- tetragonal CaAu4Cd2 intermetallic (space group I4/mmm): r2SCAN meta-GGA cell parameter a 7.152 angstrom, c lattice constant 5.558 angstrom [measured: a = 7.107, c = 5.502 Å (single crystal, single-crystal X-ray diffraction)]
- tetragonal CaScPt2Al intermetallic (space group I-4m2), neutral point defect Ca_Sc, calculated in a cell of 45 atoms: TASK near-Fermi-level density of states (DOS, window half-width ≈ 0.4 eV) 0.469 states/eV per atom
- Y3CuGeS7 (space group P63): HISS calculated widest DOS gap near the Fermi level EF 3.362 eV, calculated energy separation between the highest filled and lowest empty states 3.362 eV [measured: band gap 2.12 eV (hexagonal, approximate value)]
- tetragonal tungsten titanium carbide (WTi3C4) (space group I4/mmm): DFT (PBEsol) near-Fermi-level density of states (DOS, window half-width ≈ 0.2 eV) 0.286 states/eV per atom
- CaCu3S3 (space group R-3), Ba substituting for Ca, 1 in 8: DFT (PBEsol) near-Fermi-level density of states (DOS, window half-width ≈ 0.4 eV) 0.626 states/eV per atom
- beta-Li3TaO4 (space group C2/c), point defect Ru_Ta, on 1 of 4 sublattice sites: DFT (PBEsol) calculated energy separation between the highest filled and lowest empty states 0.963 eV
- cubic NbMo3 intermetallic (space group Fm-3m), (110) surface plane, 11.2 Å slab: r2SCAN meta-GGA specific surface energy 2.94 J/m^2
- tetragonal CrPd4 intermetallic (space group I4/m), (001) surface plane, 5.8 Å slab: r2SCAN meta-GGA (remark: not the ground state) avg. NN distance rNN 2.706 angstrom, slab thickness between the outermost nuclei 3.840 angstrom, min. internuclear distance 2.674 angstrom
- U3Si (space group I4/mcm), (101) surface, 9.7 Å film: HSE03 near-Fermi-level density of states (DOS, window half-width ≈ 0.2 eV) 1.326 states/eV per atom
- bixbyite In2O3, point defect Au_In (site 1 of 2), on 1 of 16 sublattice sites: r2SCAN+D3(BJ)-ATM net μ_spin per cell 2 Bohr magnetons, largest atomic spin magnetic moment 0.904 Bohr magnetons
- Ba5Ta4O15 (space group P-3m1), Hf substituting for Ba (site 1 of 3), 1 in 5: r2SCAN meta-GGA cell parameter a 5.761 angstrom, c lattice constant 12.02 angstrom, relative change in mean atomic volume -0.319 %
- Zr3Fe2Rh (space group P4/mmm): r2SCAN+rVV10 (remark: doubtful: it includes the strain energy of another functional's geometry) ΔEf -0.33 eV atom⁻¹
- monoclinic In2Ga3As3Sb2 (space group Cm): r2SCANh+SOC calculated widest DOS gap near the Fermi level EF 0.266 eV, calculated energy separation between the highest filled and lowest empty states 0.266 eV
- trigonal MgPb2SSe2 (space group P3m1), neutral point defect Vac_Mg, calculated in a cell of 24 atoms: r2SCAN meta-GGA average outward displacement of the defect's nearest neighbors 0.181 angstrom, largest host-atom relaxation distance 0.281 angstrom
- CuB2C8N8, two-dimensional structure: DFT (PBEsol) ionization potential 8.73 eV
- orthorhombic TiNb12Al3 intermetallic (space group Pmmm), neutral point defect Vac_Nb (site 2 of 5), relative to the pure elements, supercell of 32 atoms: HSE06 hybrid DFT (remark: doubtful: it includes the strain energy of another functional's geometry) ΔEf 2.31 eV
- Pb4SnS3Se2 (space group Cm), P substituting for Se (next to 6 Pb), 1 in 6: DFT (PBEsol) substitution energy 1.56 eV
- rhombohedral tantalum niobium carbide (Ta4Nb3C7) (space group R-3m): MACE-MPA-0 (machine-learned potential) ΔEf -0.60 eV atom⁻¹
- triclinic titanium silver fluoride (TiAgF6) (space group P-1), neutral point defect Cu_i, calculated in a cell of 32 atoms: DFT (PBEsol) largest atomic spin magnetic moment 0.763 Bohr magnetons
- rhombohedral GeAs2Te4 (space group R-3m), point defect I_Te (6-fold site), on 1 of 16 sublattice sites: DFT-LDA (remark: doubtful: it includes the strain energy of another functional's geometry) substitution energy 0.05 eV
- monoclinic chromium arsenide (CrAs2) (space group C2/m): r2SCAN meta-GGA atomic volume 15.1 A^3/atom
- tetragonal zirconium vanadium copper germanide (ZrVCu2Ge4) (space group P4mm), point defect In_Ge (next to 4 Cu and 4 V), on 1 of 16 sublattice sites: PET-OMat-S (machine-learned potential) substitution energy 0.48 eV
- monoclinic lanthanum silver oxide (La3AgO6) (space group P2/m), (110) surface plane, 6.4 Å slab: MACE-MPA-0 (machine-learned potential) specific surface energy 0.57 J/m^2
- cubic ScCu4In intermetallic (space group F-43m), point defect Ag_Cu, on 1 of 16 sublattice sites: DFT (PBEsol) near-Fermi-level density of states (DOS, window half-width ≈ 0.4 eV) 0.226 states/eV per atom